Calculated properties

Zn$_2$CdO$_3$ (No. 71); HSE06 (remark: doubtful: it includes the strain energy of another functional's geometry); E$_{form}$ -0.72 eV per atom
BaWS$_4$ (No. 88); r2SCAN; volume per atom 28.9 Å³ per atom
BaSrSi (Pnma); r2SCAN; E$_{form}$ -0.47 eV per atom
AuAg (No. 51); PBEsol+D3(BJ); E$_{form}$ -0.05 eV per atom [experimental value: Ag0.5Au0.5 (alloy, Fm-3m): formation enthalpy -0.95 kcal/mol, or -0.0412 eV/atom (solid solution)]
As5P3 (P3m1), +3% uniaxial strain along [11-20], other dimensions held; r²SCAN+D3(BJ); N(E) within ~0.2 eV of E$_F$ 0.120 states/eV per atom; strain energy per atom 8.203 meV per atom; applied uniaxial stress (σ > 0 for tension) 3.616 GPa
Mg$_2$Al$_3$InSe$_8$ (No. 166); PBEsol (remark: doubtful); harmonic mean of the directional hole effective masses 1.087 m_0
Mg2BeZnS4 (R3m), on the lattice of Mg2BeCdS4; r²SCAN0; calculated direct band gap 4.797 eV
ZnAl2Se4 (P-42m), +1.5% uniaxial strain along [110]; PBEsol+U; volume per atom 23.6 Å³ per atom [experimental value: unstrained ZnAl2Se4 (I-4): volume 23.58 Å³/atom (diffraction)]
Rb$_2$AsCl$_5$ (No. 107); PBEsol; E$_{form}$ -1.42 eV per atom
CaSn$_2$Se$_3$ (No. 71), +2.25% shear, axes [001] and [010]; PBEsol; lowest optical phonon frequency at Γ (imaginary shown as negative) 57.56 cm⁻¹
Sr2CaAl (P4mm); HSE06; lowest optical phonon frequency at Γ (imaginary shown as negative) 59.00 cm⁻¹
KAlSi (No. 187); PET-MAD-S 1.6 (machine-learned potential); volume per atom 27.9 Å³ per atom
CuNbO$_3$ (No. 12); HSE06 (remark: without LO-TO splitting); top zone-centre optical mode 926 cm⁻¹
AgPt (P4/nmm); r2SCAN; in-plane ρ$_0$ × λ (⊥ c) 7.318 10⁻¹⁶ Ω m²; ρλ along the c-axis 16.41 10⁻¹⁶ Ω m²
Cs$_2$Na$_2$HfTe$_4$ (No. 21); PET-OMat-S (machine-learned potential); volume per atom 45.8 Å³ per atom
SrPb$_5$Se$_6$ (No. 12), 1.5 GPa; SCAN+rVV10; calculated band gap 1.06 eV
PdIn$_2$SnBi (No. 156), in the CuIn$_2$SnBi lattice; WC; N(E) within ~0.2 eV of E$_F$ 0.451 states/eV per atom
CoMgSb (No. 216); r2SCAN; volume per atom 18.0 Å³ per atom
Na2NiO2 (P-3m1); PBEsol; elastic constant C$_{44}$ 1.79 GPa; maximum atom-resolved spin moment 1.011 μB; ν (Hill average) 0.386
VNO (No. 14); r2SCAN; calculated band gap 0.75 eV
Nb$_2$Ni (No. 140); PBEsol; N(E) within ~0.2 eV of E$_F$ 1.183 states/eV per atom
Fe$_2$Pt$_2$Al (No. 12); MACE-MPA-0 (machine-learned potential) (remark: without LO-TO splitting); top zone-centre optical mode 295 cm⁻¹
GaAl$_2$P$_2$As (No. 119), +3% equibiaxial strain in (001); r2SCAN; lattice parameter along the a axis 4.029 Å; lattice parameter c 16.13 Å; volumetric mass density 3.304 g/cc; mean nearest-neighbor separation 2.411 Å; distance from phosphorus to the closest atom in its first coordination shell 2.400 Å; maximum distance from P to its first-shell neighbors 2.409 Å
NiAuCu$_2$ (No. 160); EAM (force field); G$_H$ 27.47 GPa; polycrystalline Young's modulus (Hill) 76.92 GPa; elastic constant C$_{11}$ 169.2 GPa; elastic constant C$_{12}$ 103.8 GPa; elastic constant C$_{13}$ 99.42 GPa; elastic constant C$_{33}$ 214.7 GPa